DFT results

Within DFT (r2SCAN), Sc₄ZrN₅ in Immm is found to have an electrical resistivity due to phonon scattering at 300 K in the direction of highest conductivity (r²SCAN plus any spin-orbit coupling correction) of 13.34 μΩ cm. Within hybrid DFT (HSE06), AgZn₃GaS₅ in P1 is found to have a calculated lowest direct bandgap of 2.86 eV and a calculated fundamental gap including spin–orbit effects of 2.85 eV. Within isotropic Eliashberg theory in r2SCAN, Sc2CuSi3 in Fmmm is found to have a T_c from the isotropic Eliashberg equations using r2SCAN with any SOC correction applied of 0.0 K. Within DFT (r2SCAN), BeVS₃ in Cmc2₁ (remark: the magnetic order is undecided) is found to have a total magnetic moment per atom of 0.20 μB per atom. Within DFT (r2SCAN), Hf₂TaMn₃(112̄0) surface in P6₃/mmc is found to have an electron work function of 4.03 eV. Sr₂LaSbO₆ in P2₁/c (temperature: 300) was studied in hybrid DFT (HSE06), where its phonon thermal conductivity in the direction of highest conductivity at 300 K from HSE06 Boltzmann transport calculations equals 2.41 W/(m·K), its Tr(κ_L)/3 of the isotope-pure crystal at 300 K from the phonon Boltzmann equation with HSE06 equals 2.19 W/(m·K), its 4-phonon scattering normalised by total scattering for heat-transporting modes at 300 K (phonon Boltzmann equation, HSE06 hybrid DFT) equals 13.0 %, its Λ_50 at 300 K (phonon BTE, HSE06) equals 18.8 nm, its a-axis lattice thermal conductivity at 300 K (BTE, HSE06) equals 2.18 W/(m·K) and its bb component of the lattice thermal conductivity tensor at 300 K (BTE with HSE06 force constants) equals 2.12 W/(m·K). Within hybrid DFT (HSE06), Cu2InAlS4 in I-4 (temperature: 300) is found to have a phonon thermal conductivity in the direction of highest conductivity at 300 K from HSE06 Boltzmann transport calculations of 6.03 W/(m·K), a Tr(κ_L)/3 of the isotope-pure crystal at 300 K from the phonon Boltzmann equation with HSE06 of 6.02 W/(m·K), a 4-phonon scattering normalised by total scattering for heat-transporting modes at 300 K (phonon Boltzmann equation, HSE06 hybrid DFT) of 15.0 %, a Λ_50 at 300 K (phonon BTE, HSE06) of 175.3 nm, an a-axis lattice thermal conductivity at 300 K (BTE, HSE06) of 5.98 W/(m·K) and a bb component of the lattice thermal conductivity tensor at 300 K (BTE with HSE06 force constants) of 5.98 W/(m·K). MnCo₅Ga₄(1 0 5) surface in P4/mmm was studied in DFT (r2SCAN), where its electron work function equals 4.52 eV. Cu₂BeSiTe₄(0 0 1) surface in I4̄2m was studied in r2SCAN+rVV10, where its γ_surf equals 0.62 J/m2. Within DFT (r2SCAN), Mg₂GeS₄(1 1 0) surface in I4̄ is found to have a γ_surf of 0.53 J/m2. Zr₂V₂C₃ in C2/m was studied in DFT (r2SCAN), where its bulk modulus K equals 207 GPa. In the lab, Pb3Zn3V2TeO14 (P321) shows a volume of 14.47 Å³/atom (293 K, diffraction). Within hybrid DFT (HSE06), dugganite-type Pb₃Zn₃V₂TeO₁₄ is found to have a volume of 14.8 Å³ per atom. TiMn in Pm3̄m was studied in revTPSS, where its total magnetic moment per atom equals 0.35 μB per atom. BaCd(1 1 0) surface in Pm3̄m was studied in r2SCAN+rVV10, where its γ_surf equals 0.56 J/m2. Within r2SCAN with independent particles and HSE06's gap, at long wavelengths, Li₂ZrN₂ in P3̄m1 (gap: HSE06, wavelength: 589, thickness: 500) is found to have a static refractive index in the independent-particle approximation of 2.53 and a long-wavelength birefringence in the independent-particle approximation of 0.276. pyrite-type CuS₂ was studied in time-dependent r2SCAN, where its main EELS peak energy (TDDFT) equals 21.8 eV. Within DFT (r2SCAN), AgZn₂F₅ in Cmcm is found to have a volume of 12.9 Å³ per atom. BiScS₃ in R3c was studied in hybrid DFT (HSE06), where its calculated energy gap equals 2.42 eV. ErGeH in Cmcm was studied in r2SCAN+rVV10, where its modulus of rigidity (G) equals 57 GPa and its tensile modulus equals 143 GPa. Within r2SCAN+rVV10, AgMg2InS4 in Pmn21 is found to have a formation energy per atom of -1.10 eV/atom. BiCdO₂Br in I4mm was studied in r2SCAN+D4, where its total magnetic moment per atom equals 0.00 μB per atom. Si2Se in Ama2 was studied in a fit to the RPA's screening (on r2SCAN's bands), where its inverse screening radius equals 1.22 Å⁻¹. Within r2SCAN+rVV10, Sr₂As in I4/mmm is found to have a ρ of 4.29 g/cm3, a formation energy with respect to competing phases of 87 meV atom⁻¹, an E_coh per atom of 3.38 eV/atom and a Fermi-level density of states of 0.25 per eV per atom. Within DFT (r2SCAN), Y₃Pd₂₀P₆ in Fm3̄m is found to have a total magnetic moment per atom of 0.00 μB per atom. Sr₃V₅O₁₂ in Ia3̄d was studied in r2SCAN+U, where its total magnetic moment per atom equals 0.35 μB per atom. Within linear response in PBEsol, ZrB in R-3m is found to have an EPC constant λ of 0.20. Within DFT (r2SCAN), LaZr₉O₂₀ in P1 (remark: without LO-TO splitting) is found to have a top zone-centre optical mode of 711 cm^-1. Kurrol's salt (NaPO₃) in P2₁/c was studied in DFT (r2SCAN), where its modulus of rigidity (G) equals 24 GPa and its tensile modulus equals 60 GPa. Within mBJ, ScInSe₂ in R3̄m is found to have a calculated offset of the smallest direct gap above E_g from the modified Becke–Johnson (mBJ) potential of 0.51 eV. In experiments on MnFe4SiB2 (alloy, tetragonal Cr5B3 type, I4/mcm), the saturation moment per atom is 1.065 μB (5 K, SQUID magnetometry). Within DFT (r2SCAN), MnFe4SiB2 in I4/mcm is found to have a maximum atomic magnetic moment μ_max of 2.59 μ_B, a volume magnetization μ_0M of 1.63 T, a spin polarization ratio at the Fermi energy (absolute value) of 18 % and an energy by which FM order is favored over the best competing order of 53 meV per magnetic atom. chalcopyrite CdSnP₂(1 1 1) surface was studied in r2SCAN+rVV10 (remark: may be polar), where its γ_surf equals 0.93 J/m2. LaAg₄Si₂ in Cmmm was studied in DFT (r2SCAN), where its modulus of rigidity (G) equals 42 GPa and its tensile modulus equals 109 GPa.